Formula  Space group  System  Method  Remark  Result  measured
zinc-blende GaP  -  (001) in-plane biaxial strain of -2%  GFN1-xTB (tight binding)  -  lowest optical phonon at the zone centre (negative if imaginary) 311.0 cm⁻¹  -
Ta4NbC5  R-3m  -  TPSS  -  computed band gap 0.00 eV  -
SnPt2S3Se3  P3m1  -  PET-OMat-S+D3(BJ) (machine-learned potential)  doubtful: it relaxed to a cell whose proportions differ from the given one's by over 8%  volume 20.1 Å³/atom  -
MgZnO2  R3m  (0001) in-plane biaxial strain of -1.2%  r²SCAN+D3(BJ)-ATM  -  lowest optical phonon at the zone centre (negative if imaginary) 115.0 cm⁻¹; mean electronic relative permittivity 3.450; long-wavelength refractive index (mean over directions) 1.857; birefringence (extraordinary less ordinary index) -0.022  -
Ti2AgIn  P4mm  uniaxial strain ∥ [100]: +2%  PET-OMat-S (machine-learned potential)  -  lowest optical phonon at the zone centre (negative if imaginary) 108.0 cm⁻¹  -
CaF2  Fm-3m  -  PBE+D3(BJ)  without LO-TO splitting  highest zone-center phonon frequency 319 cm-1  highest zone-centre phonon 320 cm⁻¹ (fluorite, Raman spectroscopy)
Hf2ZrS5Se  P3m1  (0001) in-plane biaxial strain of -0.75%  PBE+D3(BJ)  doubtful: the gap is so narrow that the bands may be inverted  mean electron effective mass 0.57 m_e  -
tetragonal PbTiO3  P4mm  -  DFT-PBEsol  -  volume 12.6 Å³/atom  volume 12.63 Å³/atom (diffraction)
TiHf2C2N  I4mm  uniaxial strain ∥ [110]: -4.5%  MACE-MPA-0 (machine-learned potential)  -  energy relative to the unstrained cell 43.27 meV/atom; uniaxial stress, positive in tension -28.27 GPa  -
w-AlN  -  keeping the GaN lattice  DFT-PBEsol  without LO-TO splitting  highest zone-center phonon frequency 651 cm-1  AlN (F-43m): highest zone-centre phonon 646 cm⁻¹ (film, infrared spectroscopic ellipsometry)
GaAlBi2  P-4m2  +2% uniaxial strain along [001]  DFT-HSE06  -  computed band gap 0.00 eV  -
Mo3WSe8  Imm2  (010) in-plane biaxial strain of +3.6%  GFN1-xTB (tight binding)  -  computed band gap 0.66 eV  -
Lu2AsPO8  I-4m2  -  DFT-PBEsol  -  lattice constant a 6.843 Å; lattice constant c 6.054 Å; density 6.840 g/cm³; mean distance to the nearest neighbour 1.727 Å; shortest distance from Lu to its first shell of neighbours 2.181 Å; longest distance from Lu to its first shell of neighbours 2.374 Å  -
In3GaP4  Cm  +0.75% biaxial strain in the (001) plane  DFT-PBE  -  volume 25.2 Å³/atom  -
antifluorite K2Se  -  (001) in-plane biaxial strain of -1.5%  DFT-PBEsol  without LO-TO splitting  highest zone-center phonon frequency 128 cm-1  -
Mo4SSe3Te4  Pm  -2.4% uniaxial strain along [010], other dimensions held  r²SCAN+rVV10  -  mean distance to the nearest neighbour 2.559 Å; shortest distance from Se to its first shell of neighbours 2.529 Å; longest distance from Se to its first shell of neighbours 2.564 Å  -
rock-salt SrS  -  -  TASK  -  hole mass (harmonic mean over directions) 0.659 m_e  -
InGaN2  P3m1  [1-100] axis strained by +1.5%, remaining dimensions unchanged  GFN1-xTB (tight binding)  without LO-TO splitting  highest zone-center phonon frequency 457 cm-1  -
α-quartz-type FePO4  P3_121  (11-20) in-plane biaxial strain of -0.5%  PET-OMat-S (machine-learned potential)  not the ground state  volume 14.9 Å³/atom  unstrained FePO4 (P3121): volume 13.73 Å³/atom (diffraction)
Nb2TiRe  P2/m  -  r²SCAN+D3(BJ)  -  volume 16.3 Å³/atom  -
HfO2  P4_2/nmc  -  DFT (LDA)  -  lowest optical phonon at the zone centre (negative if imaginary) 109.3 cm⁻¹  -
Pb3SeTe2  P-3m1  -  CHGNet 0.3.0 (machine-learned potential)  -  volume 33.7 Å³/atom  -
Ti2Mo2VN5  I4mm  -  RPBE  -  volume 9.9 Å³/atom  -
MgIn2GeO6  P-6m2  at 2 GPa  HSE06@PBE  -  computed smallest direct gap 1.957 eV  -
ilmenite NaBiO3  R-3  -  DFT-PBE  -  mean electron effective mass 0.35 m_e  -
YTaO4  P-4m2  -  MACE-MPA-0+D3(BJ) (machine-learned potential)  -  formation energy -3.27 eV/atom  YTaO4 (M' monoclinic, P2/c): formation enthalpy -2067 kJ/mol, or -3.571 eV/atom (powder, 298 K, oxide melt solution calorimetry with literature oxide enthalpies)
PtCoFe6  R-3m  -  EAM (force field)  -  elastic constant C44 73.75 GPa; Poisson's ratio (Hill average) 0.322; longitudinal speed of sound in a polycrystal 5.561 km/s; transverse speed of sound in a polycrystal 2.852 km/s; elastic Debye temperature 420.8 K  -
BaPbH6  R-3m  at 12 GPa  WC  doubtful  density of states within about 0.2 eV of the Fermi level 0.017 states/eV per atom  -
CSiO4  I4_1md  uniaxial strain ∥ [110]: +1.2%  PET-OMat-S (machine-learned potential)  -  energy relative to the unstrained cell 0.431 meV/atom; uniaxial stress, positive in tension 1.177 GPa  -
orthorhombic Cu3AsS4  -  (001) in-plane biaxial strain of -1.5%  DFT-PBEsol  -  longest distance from Cu to its first shell of neighbours 2.262 Å; strain normal to the (001) plane 0.935 %  -
A15 V3Si  Pm-3n  -3% biaxial strain in the (111) plane, other dimensions held  AM05  -  density of states within about 0.2 eV of the Fermi level 1.367 states/eV per atom; energy relative to the unstrained cell 35.70 meV/atom; mean in-plane stress, positive in tension -16.30 GPa  -
Ba2CuNi2O5  Cmmm  -  PBE+U  -  largest spin moment on one atom 1.710 μB  -